crystal; symmetry; case; theory; remark; result; lab value
vanadium mononitride (VN); I4/mmm, no. 139; -; DFT (PBEsol); -; total magnetic moment per atom 0.00 μB per atom; -
SrZn2P2; P-3m1, no. 164; strained +1.5% in shear between [11-20] and [0001]; PET-MAD-S 1.6 (machine-learned potential); -; "strain energy per atom 0.626 meV per atom; τ 0.612 GPa"; -
indium niobate (InNbO4); I-4m2, no. 119; -; PBEsol0; -; calculated band gap E_g 4.06 eV; -
Mg3CdZn2Se6; P3m1, no. 156; -; MS2; -; hole effective mass (harmonic mean over directions) 0.506 m₀; -
Sc2GaAlO6; R3, no. 146; (0001) plane strained biaxially by -1.5%; MS2; -; electron band mass 2.14 m₀; -
KCuAs; P63/mmc, no. 194; -; SevenNet-l3i5 (machine-learned potential); -; formation energy -0.23 eV atom⁻¹; -
RbCl; Pm-3m; +3% biaxial strain in the (111) plane, other dimensions held; GW (G0W0 from PBE); -; calculated band gap E_g 7.30 eV; unstrained RbCl (Fm-3m): band gap = 8.3 eV
PtSn2S6; -; sheet; WC; doubtful: it includes the strain energy of another functional's geometry; formation energy -0.44 eV atom⁻¹; -
V2PBr; Amm2, no. 38; pressure: 10 GPa; DFT (PBE); -; total magnetic moment per atom 0.01 μB per atom; -
Si5CGe4; R3m, no. 160; ε_[0001] = -1%, uniaxial; MS2; -; calculated band gap E_g 0.00 eV; -
V2WMoO8; P-6m2; -; DFT (PBE); -; total magnetic moment per atom 0.11 μB per atom; -
Sc2InN3; Immm, no. 71; -; DFT (PBEsol); -; calculated band gap E_g 1.08 eV; -
C54 RuAl2; -; -; MACE-MPA-0 (machine-learned potential); -; formation energy -0.67 eV atom⁻¹; -
Ag2ZnSiSe4; P-3m1; -; DFT-LDA; doubtful: it includes the strain energy of another functional's geometry; formation energy -0.06 eV atom⁻¹; -
scandium mononitride (ScN); P63mc, no. 186; in the unit cell of InN; DFT (PBEsol); -; calculated lowest direct bandgap 2.850 eV; unstrained ScN (rock-salt, Fm-3m): smallest direct gap = 2.1 eV
InAlPAs; Pmm2; -2% uniaxial strain along [100]; DFT (PBEsol); -; "largest As–ligand distance in the first coordination shell 2.592 Å; mean transverse strain ε_trans 0.550 %"; -
hcp Sc; P63/mmc; at 6 GPa; r2SCAN meta-GGA; -; mean atomic volume 22.7 Å³/atom; Sc (P63/mmc) at ambient pressure: volume = 24.97 Å³/atom (diffraction)
KMgSb; P4/nmm; -3% biaxial strain in the (001) plane, other dimensions held; DFT-LDA; "doubtful; without LO-TO splitting"; ω_max(Γ) 317 cm⁻¹; -
TaMoO4; Cmmm; -; revPBE; doubtful: the cell isn't fully relaxed; "DOS near E_F (about ±0.2 eV) 0.432 states/eV per atom; spin polarisation near the Fermi level 9.12 %; maximum site-projected spin moment 1.152 μ_B"; -
Mn6IrNiN2; P4/mmm; at 10 GPa; DFT-LDA; -; mean atomic volume 9.5 Å³/atom; -
InAlP2; P-4m2, no. 115; -; GFN1-xTB (tight binding); without LO-TO splitting; ω_max(Γ) 368 cm⁻¹; -
yttrium trihydride (YH3); Fm-3m, no. 225; (001) plane strained biaxially by +1.2%; DFT (PBE); -; DOS near E_F (about ±0.2 eV) 0.072 states/eV per atom; -
Mg5ZnO6; C2/m; -; DFT (PBEsol); -; calculated lowest direct bandgap 3.614 eV; -
3R-tantalum(IV) sulfide; R3m, no. 160; pressure: 1 GPa; r²SCAN+rVV10; -; "DOS near E_F (about ±0.2 eV) 0.738 states/eV per atom; Fermi-surface average of v_F 2.735 10⁵ m/s"; -
B2AlAsSb2; P3m1, no. 156; -; HSE06 hybrid DFT; -; calculated lowest direct bandgap 2.029 eV; -
Ba2CdGe2O7; P-421m; -; DFT-LDA; -; electron band mass 0.37 m₀; -
GaBP2; P-4m2; -; PET-OMat-S (machine-learned potential); -; "modulus of rigidity (Hill average) 75.70 GPa; Young's modulus (Voigt–Reuss–Hill average) 184.8 GPa; elastic stiffness coefficient c11 214.1 GPa; elastic stiffness coefficient c12 39.70 GPa; elastic stiffness coefficient c13 69.39 GPa; elastic stiffness coefficient c33 207.9 GPa"; -
NiCo2CuAl2; P-4m2; -; DFT-LDA; -; total magnetic moment per atom 0.48 μB per atom; -
cobalt(II) selenide (CoSe); P63/mmc, no. 194; ε = -3.6% along [0001], all other strain components zero; DFT (PBEsol); -; "DOS near E_F (about ±0.2 eV) 0.854 states/eV per atom; strain energy per atom 15.67 meV per atom; longitudinal stress in uniaxial tension (+) or compression (−) -10.68 GPa"; -
ZrHfH4; C2/m; -; revPBE; -; calculated band gap E_g 0.00 eV; -
griceite (lithium fluoride); -; -; HSE06@PBE; -; calculated band gap E_g 11.41 eV; band gap = 13.6 eV (direct)
thortveitite-type magnesium pyroarsenate; C2/m, no. 12; -; LAK; -; formation energy -2.13 eV atom⁻¹; -